Computed values

Task: estimate the r2SCAN result for Ag2CdS3SiTe in Cm, monoclinic.
Answer: mean electron mass 0.19 m_e

Q: What does HSE06 give for Sr3HgSb2O9 in P-3m1?
A: The density is 6.681 g/cm³, the mean distance to the nearest neighbour is 2.152 Å, the lattice constant a is 5.760 Å, the lattice constant c is 7.361 Å and the mean distance from the Hg site to its 6 nearest neighbours is 2.251 Å.

Task: estimate the r2SCAN result for Pb4Se3SnTe2 in I4mm, tetragonal ((001) in-plane biaxial strain of +1%).
Answer: energy relative to the unstrained cell 2.287 meV/atom and mean in-plane stress, positive in tension 1.153 GPa

Q: What does PET-MAD-S 1.6 (machine-learned potential) give for Ag2CuInY4 in R-3m, rhombohedral?
A: The elastic constant C44 is 29.31 GPa, the Poisson's ratio (Hill average) is 0.299, the longitudinal speed of sound in a polycrystal is 3.953 km/s, the transverse speed of sound in a polycrystal is 2.115 km/s and the elastic Debye temperature is 244.6 K.

Q: What does r2SCAN give for AgCoF6Rh in P312, trigonal (remark: doubtful: two programs disagree under PBEsol)?
A: The extinction coefficient at 193 nm is 0.371.

Q: What does PBEsol give for HfNbSe6Sr2 in P4/mmm, tetragonal?
A: The reflectance at 589 nm is 37.99 %, the refractive index at 589 nm is 2.216, the extinction coefficient at 589 nm is 1.988, the refractive index at 193 nm is 1.811 and the extinction coefficient at 193 nm is 1.473.

Task: estimate the GLLB-SC result for Cd6S2Se3Te in Pm, monoclinic.
Answer: mean electron mass 0.11 m_e

Q: What does PBEsol give for Rb2SiH6 in Fm-3m (-1% biaxial strain in the (111) plane)?
A: The volume is 13.8 Å³/atom.

Experimentally, unstrained B12Zr (Fm-3m) has a volume of 7.82 Å³/atom (293 K, diffraction).
Task: estimate the PBEsol result for B12Zr in Fm-3m, cubic ((001) in-plane biaxial strain of -1%).
Answer: volume 7.6 Å³/atom

Task: estimate the r2SCAN+rVV10 result for CuNi2Se4 in C2/m, monoclinic.
Answer: density of states within about 0.2 eV of the Fermi level 0.584 states/eV per atom

Task: estimate the PBEsol result for BeSeTeZn in Pmm2, orthorhombic ((010) in-plane biaxial strain of -1%) (remark: without LO-TO splitting).
Answer: top optical phonon 493 cm-1

Q: What does SevenNet-l3i5 (machine-learned potential) give for GePdPtSi in Pm, monoclinic (uniaxially strained by -1% along [001])?
A: The volume is 16.1 Å³/atom.

Task: estimate the r2SCAN+D4 result for Zn3Bi2S2Cl8 in C2/m.
Answer: volume 23.7 Å³/atom

Task: estimate the PET-MAD-S 1.6 (machine-learned potential) result for Cd4Se2Te3Zn in Cm, monoclinic.
Answer: lowest optical phonon at the zone centre (negative if imaginary) 29.92 cm⁻¹

Task: estimate the PET-OMAD-S (machine-learned potential) result for AsRuSe in P2_1, monoclinic.
Answer: volume 17.4 Å³/atom

Task: estimate the PBEsol result for Ag3HfF7 in Cm (+1.2% uniaxial strain along [100]).
Answer: energy relative to the unstrained cell 0.305 meV/atom and uniaxial stress, positive in tension 0.439 GPa